DFT results

PBE gives Al$_{2}$SeS in Pmn2$_{1}$ (-0.5% uniaxial strain along [001]) a lattice constant a of 3.748 Å, a b lattice parameter of 5.836 Å, a c-axis length of 9.319 Å, a density of 2.688 g/cm³, a nearest-neighbor distance averaged over all atoms of 2.354 Å and a shortest Se–X distance (X in the first shell) of 2.435 Å. r2SCAN gives AlCuCdNi in F$\bar{4}$3m (remark: doubtful: it includes the strain energy of another functional's geometry) a ΔE$_{f}$ of 0.0 eV atom⁻¹. When unstrained MnSi (B20, P213) is measured, the saturation moment per atom is 0.2 μB (spontaneous moment per Mn; helimagnetic in zero field). vdW-DF-cx gives B20 manganese monosilicide in P2$_{1}$3 (-1% biaxial strain in the (001) plane) a net spin moment of 0.5 μ_B/atom. LDA predicts that C14 Laves phase Fe$_{2}$Ti (-1.6% biaxial strain in the (0001) plane) has a net spin moment of 0.2 μ_B/atom. Experiment gives unstrained SnO (P4/nmm) a band gap of 0.7 eV (indirect, approximate). PBE+D3(BJ) predicts that alpha-stannous oxide in P4/nmm (-0.75% biaxial strain in the (001) plane) has a calculated energy band gap of 0.0 eV. PBEsol gives CoNiTe2 in P-3m1 a volume per atom of 18 Å³ per atom. SevenNet-0 (machine-learned potential) gives Co$_{6}$Nb$_{7}$ in R$\bar{3}$m a ΔE$_{f}$ of -0.2 eV atom⁻¹. PBE+D3(BJ) predicts that SnSSe in C2/m has a polycrystalline shear modulus in the Voigt-Reuss-Hill approximation of 21.03 GPa and a polycrystalline Young's modulus (Hill) of 52.43 GPa. Stillinger-Weber (force field) predicts that Hg$_{5}$S$_{4}$Te in I$\bar{4}$m2 has a volume per atom of 27 Å³ per atom. MACE-MPA-0 (machine-learned potential) predicts that WPbSe$_{4}$ in P2/m (remark: doubtful: it includes the strain energy of another functional's geometry) has a ΔE$_{f}$ of -0.2 eV atom⁻¹. PBE gives CoFe$_{2}$Mn in Pmmm (-0.75% uniaxial strain along [100]) a maximum first-shell Mn–neighbour separation r$_{max}$ of 2.455 Å and a mean transverse strain ε$_{trans}$ of 0.277 %. PBEsol predicts that HgNiF$_{3}$ in Pm$\bar{3}$m has a density of 8.200 g/cm³, a nearest-neighbor distance averaged over all atoms of 2.166 Å, a lattice constant a of 4.001 Å and a Ni-site bond length averaged over the 6 nearest neighbours of 2.000 Å. PET-MAD-S 1.6 (machine-learned potential) gives TaNbP2O10 in Pm a volume per atom of 12 Å³ per atom. As measured, unstrained MnS (F-43m) has a volume of 21.95 Å³/atom (diffraction). PBEsol gives manganese(II) sulfide in Cmc2$_{1}$ (+0.75% uniaxial strain along [100]) a volume per atom of 19 Å³ per atom. LDA gives Zr$_{2}$BiKO$_{6}$ in Fm$\bar{3}$m (remark: doubtful) an orientationally averaged effective hole mass (harmonic average) of 1.519 mₑ. r2SCAN gives antiperovskite RhFe$_{3}$N (-0.5% biaxial strain in the (001) plane) a calculated energy band gap of 0.0 eV. Stillinger-Weber (force field) predicts that a 2D slab of MoWS$_{4}$ (+0.75% uniaxial strain along a shortest lattice vector) has a strain energy per atom of 0.545 meV atom⁻¹ and a σ$_{2D}$ (uniaxial, tensile positive) of 0.820 N/m. TPSS predicts that PtNa$_{2}$O$_{2}$ in Immm (-2.4% biaxial strain in the (001) plane) has an orientationally averaged effective hole mass (harmonic average) of 2.286 mₑ. PET-OMAD-S (machine-learned potential) gives Zr2TlC in P63/mmc (+1.5% biaxial strain in the (11-20) plane) a strain energy per atom of 5.761 meV atom⁻¹ and a mean in-plane normal stress in the tension-positive convention of 3.361 GPa. PBEsol gives B2 LiAu a mean density of states in a window of roughly ±0.2 eV centred on E$_{F}$ of 0.251 states/eV per atom. PBE gives BiBa$_{4}$Sb in I4mm a lattice constant a of 5.337 Å, a c-axis length of 19.16 Å, a density of 5.355 g/cm³ and a nearest-neighbor distance averaged over all atoms of 3.602 Å. In experiments on Si0.5Ge0.5 (alloy, amorphous), the optical gap is 1.45 eV (film, hydrogenated a-Si,Ge:H, about 50 at.% Ge, glow discharge, Tauc plot). HSE06@PBE predicts that SiGe in Imm2 (-2.25% biaxial strain in the (100) plane, other dimensions held) has a calculated energy band gap of 0.8 eV. PBE predicts that Rh$_{6}$Fe$_{3}$Y$_{4}$Si$_{5}$ in R$\bar{3}$m has a net spin moment of 0.1 μ_B/atom. r2SCAN+D3(BJ) predicts that Pt$_{3}$TiSe$_{8}$ in C2/m has a lattice constant a of 23.00 Å, a b lattice parameter of 3.687 Å, a c-axis length of 6.343 Å, a density of 8.107 g/cm³, a nearest-neighbor distance averaged over all atoms of 2.520 Å and a β angle of the conventional unit cell of 105.6 °. rev-vdW-DF2 predicts that InB$_{2}$P$_{3}$ in Cmcm has a ΔE$_{f}$ of 0.2 eV atom⁻¹. PBEsol gives HfZrC2 in R-3m (-2.4% biaxial strain in the (0001) plane) an ε$_{⊥}$ (normal to the (0001) plane) of 1.414 %. PBEsol gives ZrHfSe$_{4}$ in R$\bar{3}$m a mean density of states in a window of roughly ±0.2 eV centred on E$_{F}$ of 0.355 states/eV per atom. In the lab, unstrained TiO2 (anatase, I41/amd) shows a smallest direct gap of 3.98 eV (experiment quoted from earlier work). HSE06 gives TiO2 in Fd-3m (+2.25% biaxial strain in the (001) plane) a calculated E$_{g}$^dir of 4.901 eV. LDA predicts that Ti3CN2 in P-3m1 has a mean density of states in a window of roughly ±0.4 eV centred on E$_{F}$ of 0.344 states/eV per atom. LAK gives a 2D slab of HgPSeS$_{2}$ a calculated energy band gap of 2.3 eV. TPSS predicts that AlMn$_{3}$ in Fm$\bar{3}$m (remark: not the ground state) has a mean density of states in a window of roughly ±0.2 eV centred on E$_{F}$ of 0.834 states/eV per atom, an average electron speed at the Fermi level of 1.870 10⁵ m/s, a spin polarization near the Fermi level of -51.36 % and a maximum local spin moment of 1.514 Bohr magnetons. HSE06 gives VAlSr$_{4}$O$_{8}$ in C2/m a calculated energy band gap of 2.3 eV.